First-principles data

With PET-OMat-S (machine-learned potential), we obtain for Mg3Zn3S4Te2 (P3m1) (remark: without LO-TO splitting) a top zone-centre optical mode of 380 1/cm.
Calculations on CaV2O6 (C2/m) (+1% uniaxial strain along [001], other dimensions held) with PBEsol (remark: doubtful: a control may not isolate what it is meant to, or may not be quite as described; without LO-TO splitting) yield a top zone-centre optical mode of 991 1/cm. Experiment gives unstrained CaV2O6 (C2/m) a highest zone-centre phonon of 958 cm⁻¹ (powder, Raman spectroscopy).
With r2SCAN, we obtain for SnHgCuAgTe4 (#82) (at 2 GPa) (remark: without LO-TO splitting) a top zone-centre optical mode of 192 1/cm.
With PBEsol, we obtain for D03 Fe3Ge (+2.4% uniaxial strain along [111]) (remark: without LO-TO splitting) a top zone-centre optical mode of 271 1/cm.
With PET-MAD-S 1.6 (machine-learned potential), we obtain for Hg4MgSe3Te2 (#160) (remark: without LO-TO splitting) a top zone-centre optical mode of 266 1/cm.
With r2SCAN, we obtain for SnSiO4 (#82) (remark: without LO-TO splitting) a top zone-centre optical mode of 970 1/cm.
With rVV10, we obtain for V2S3Te (#156) (on the lattice of Ge2S3Te) (remark: without LO-TO splitting) a top zone-centre optical mode of 310 1/cm.
With HSE06, we obtain for MgBaSi3 (#119) (remark: without LO-TO splitting) a top zone-centre optical mode of 333 1/cm.
Calculations on Ir5Sr (#191) with r2SCAN (remark: without LO-TO splitting) yield a top zone-centre optical mode of 184 1/cm.
With PBEsol, we obtain for monoclinic tungstia (#14) (at 5 GPa) (remark: without LO-TO splitting) a top zone-centre optical mode of 1053 1/cm.
With HSE06, we obtain for In2CdZr (#123) (remark: without LO-TO splitting) a top zone-centre optical mode of 186 1/cm.
With PBEsol, we obtain for AlTi2 (#194) (remark: without LO-TO splitting) a top zone-centre optical mode of 359 1/cm.
With PBEsol, we obtain for Nb2TaCN2 (#38) (remark: without LO-TO splitting) a top zone-centre optical mode of 638 1/cm.
Calculations on PtAg3Zn4 (P4/mmm) with PBEsol (remark: without LO-TO splitting) yield a top zone-centre optical mode of 198 1/cm.
Calculations on W2Mo2Al3Pt (Cmm2) with PET-OMat-S (machine-learned potential) (remark: without LO-TO splitting) yield a top zone-centre optical mode of 378 1/cm.
With HSE06, we obtain for ZnCaN (#131) (remark: without LO-TO splitting) a top zone-centre optical mode of 647 1/cm.
With r2SCAN, we obtain for Sn2CdPbTe4 (#10) (-2.4% uniaxial strain along [001], other dimensions held) (remark: without LO-TO splitting) a top zone-centre optical mode of 122 1/cm.
Calculations on BiSb3P4Se4 (P1) (on the lattice of BiSb3P4S4) with rVV10 (remark: without LO-TO splitting) yield a top zone-centre optical mode of 396 1/cm.
With r2SCAN, we obtain for GaRhFeZr (#216) (+1.5% biaxial strain in the (001) plane, other dimensions held) (remark: without LO-TO splitting) a top zone-centre optical mode of 227 1/cm.
Calculations on ZnNaRb2F6 (#225) with HSE06 (remark: without LO-TO splitting) yield a top zone-centre optical mode of 434 1/cm.
Calculations on MoSSe (#156) with GFN1-xTB (tight binding) (remark: doubtful: it relaxed to a cell whose proportions differ from the given one's by over 8%; without LO-TO splitting) yield a top zone-centre optical mode of 394 1/cm. As measured, MoSSe (P3m1) has a highest zone-centre phonon of 442 cm⁻¹ (film, 1 layer, 10 K, Raman).
Calculations on SnAg4Ni (#12) with r2SCAN (remark: without LO-TO splitting) yield a top zone-centre optical mode of 188 1/cm.
Calculations on WAlO4 (C2/m) (+2% biaxial strain in the (001) plane, other dimensions held) with PBEsol (remark: without LO-TO splitting) yield a top zone-centre optical mode of 829 1/cm.
With r2SCAN, we obtain for HfTiN2O (I4mm) (+1.6% biaxial strain in the (110) plane) (remark: without LO-TO splitting) a top zone-centre optical mode of 766 1/cm.
With PBEsol, we obtain for InSc3N4 (#221) (at 3 GPa) (remark: without LO-TO splitting) a top zone-centre optical mode of 542 1/cm.
With PBEsol, we obtain for ZnMgGe2P4 (#82) (on the lattice of MgCdGe2P4) (remark: without LO-TO splitting) a top zone-centre optical mode of 366 1/cm.
Calculations on CrYF6 (#148) (-3% biaxial strain in the (0001) plane) with r2SCAN (remark: without LO-TO splitting) yield a top zone-centre optical mode of 632 1/cm.
Calculations on Hg3Zn3SeTe5 (P3m1) with PBEsol (remark: without LO-TO splitting) yield a top zone-centre optical mode of 188 1/cm.
Calculations on InAl2Rh3 (#123) with PBEsol (remark: without LO-TO splitting) yield a top zone-centre optical mode of 384 1/cm.
With HISS+SOC, we obtain for Cd3In2GaP3Se3 (Cm) (remark: without LO-TO splitting) a top zone-centre optical mode of 363 1/cm.
Calculations on Fr3At2IBr3Cl3 (#8) with r2SCAN (remark: without LO-TO splitting) yield a top zone-centre optical mode of 234 1/cm.
With PET-OMat-S (machine-learned potential), we obtain for In2B6N5P3 (P3m1) (remark: without LO-TO splitting) a top zone-centre optical mode of 1053 1/cm.